[SevenNet-0 (machine-learned potential)] YPbPS in P4/mmm, +2.4% biaxial strain in the (001) plane, other dimensions held: lowest optical phonon at the zone centre (negative if imaginary) = 30.11 cm⁻¹
[r²SCAN] CaZnBiF in P4/nmm: formation energy = -1.77 eV per atom
[MACE-MPA-0 (machine-learned potential)] SnSiO4 in P321: lowest optical phonon at the zone centre (negative if imaginary) = -86.11 cm⁻¹
[MACE-MPA-0 (machine-learned potential)] TlYSn2O6 in I-42m: formation energy = -1.96 eV per atom
[PBE+D3(BJ)] AuGaI4 in C2/m, at 3 GPa (remark: doubtful): lattice constant a = 13.21 Å, lattice constant c = 7.157 Å, mean distance to the nearest neighbour = 2.649 Å
[PET-OMat-S (machine-learned potential)] CdBe4S4Te in R3m: bulk modulus = 58 GPa
[HSE] thortveitite-type Mn2P2O7 in C2/m, -1% biaxial strain in the (100) plane: calculated band gap = 4.53 eV
[GGA-PBE] wurtzite HgS in P63mc, -3.6% uniaxial strain along [11-20]: lattice constant a = 4.265 Å, lattice constant c = 6.982 Å, density = 7.226 g/cm³, mean distance to the nearest neighbour = 2.589 Å, shortest distance from S to its first shell of neighbours = 2.589 Å, longest distance from S to its first shell of neighbours = 2.597 Å; vs measured: unstrained HgS (cinnabar, P3121): density 8.1 g/cm³
[GFN1-xTB (tight binding)] rutile (titanium dioxide), (001) biaxial strain, ε = -0.75% (remark: without LO-TO splitting): highest zone-center phonon = 684 cm⁻¹; vs measured: unstrained TiO2 (rutile, P42/mnm): highest zone-centre phonon 826 cm⁻¹ (Raman)
[PET-MAD-S 1.6+D3(BJ) (machine-learned potential)] Sn4Se3S5 in Cm, (001) biaxial strain, ε = +1.5%: energy relative to the unstrained cell = 4.935 meV/atom, mean in-plane stress, positive in tension = 2.136 GPa
[rSCAN] Ba2Ti2Fe2As4O in I4/mmm, (001) biaxial strain, ε∥ = +3.6%, ε⊥ = 0 (remark: doubtful): calculated band gap = 0.00 eV; vs measured: unstrained Ba2Ti2Fe2As4O (I4/mmm): band gap 0 eV (a metal, no gap)
[GGA-PBEsol] L12 PdAu3 in Pm-3m: volume = 16.3 Å³ per atom
[PET-OMat-S (machine-learned potential)] Co6ZrNiGe5 in P-6m2: volume = 13.0 Å³ per atom
[GGA-PBEsol] InGaPSb in P3m1: lowest optical phonon at the zone centre (negative if imaginary) = 42.68 cm⁻¹
[GGA-PBEsol] cesium copper trichloride in P63/mmc: lattice constant a = 7.021 Å, lattice constant c = 5.870 Å, density = 4.013 g/cm³, mean distance to the nearest neighbour = 2.636 Å; vs measured: a = 7.229, c = 6.149 Å (α, single crystal, 470 K, X-ray diffraction)
[GGA-PBE] Pr2Fe6Sn3 in Amm2: volume = 19.6 Å³ per atom
[LDA] V4CN3 in P3m1, -2.25% uniaxial strain along [11-20]: density of states within about 0.2 eV of the Fermi level = 0.707 states/eV per atom
[GGA-PBEsol] lead indium niobate in P4/mmm: hole mass (harmonic mean over directions) = 0.647 m_e
[r²SCAN] Cs2Sn2Cl3Br3 in Pmm2, -2.4% biaxial strain in the (001) plane: volume = 36.7 Å³ per atom
[vdW-DF-cx] Cd4SiS6 in Cc, +1.8% shear strain between [010] and [100]: calculated band gap = 1.48 eV; vs measured: unstrained Cd4SiS6 (monoclinic, Cc): band gap 2.75 eV
[HSE] KScSn2O6 in Amm2: calculated band gap = 2.50 eV
[rev-vdW-DF2] HfMoSe2Te2 in P2/m: density of states within about 0.2 eV of the Fermi level = 0.666 states/eV per atom
[HSE06@PBE] HfSSe in P3m1, (0001) biaxial strain, ε = +3%: calculated band gap = 1.60 eV
[MACE-MPA-0+D3(BJ) (machine-learned potential)] La2Ag2Ge3O10 in I4/mmm: elastic constant C11 = 252.5 GPa, elastic constant C12 = 101.4 GPa, elastic constant C13 = 94.45 GPa, elastic constant C33 = 170.5 GPa, elastic constant C44 = -72.51 GPa
[SCAN] scandium tantalate in Pc (remark: doubtful: it includes the strain energy of another functional's geometry): formation energy = -3.48 eV per atom
[GGA-PBE] TaO2F in P42/mmc, +3% biaxial strain in the (001) plane: energy relative to the unstrained cell = 35.81 meV/atom, mean in-plane stress, positive in tension = 11.89 GPa
[PBE+D4] zinc-blende copper(I) chloride, under uniaxial strain of -1% in the [001] direction: energy relative to the unstrained cell = 0.089 meV/atom, uniaxial stress, positive in tension = -0.119 GPa
[LDA] tetragonal strontium disilicide: density of states within about 0.2 eV of the Fermi level = 0.268 states/eV per atom
[HSE03] HfZrS2Se2, 2D form: calculated smallest direct gap = 1.266 eV
[SevenNet-0 (machine-learned potential)] PbCaCd2O4 in P4/mmm (remark: without LO-TO splitting): highest zone-center phonon = 530 cm⁻¹
[GGA-PBE] ZrNbO4 in R-3m, under uniaxial strain of -1.5% in the [11-20] direction: density of states within about 0.2 eV of the Fermi level = 0.957 states/eV per atom, energy relative to the unstrained cell = 1.380 meV/atom, uniaxial stress, positive in tension = -2.491 GPa
[r²SCAN] Heusler MnFe2Al in Fm-3m (remark: not the ground state; doubtful): density of states within about 0.2 eV of the Fermi level = 1.114 states/eV per atom, spin polarisation near the Fermi level = -41.36 %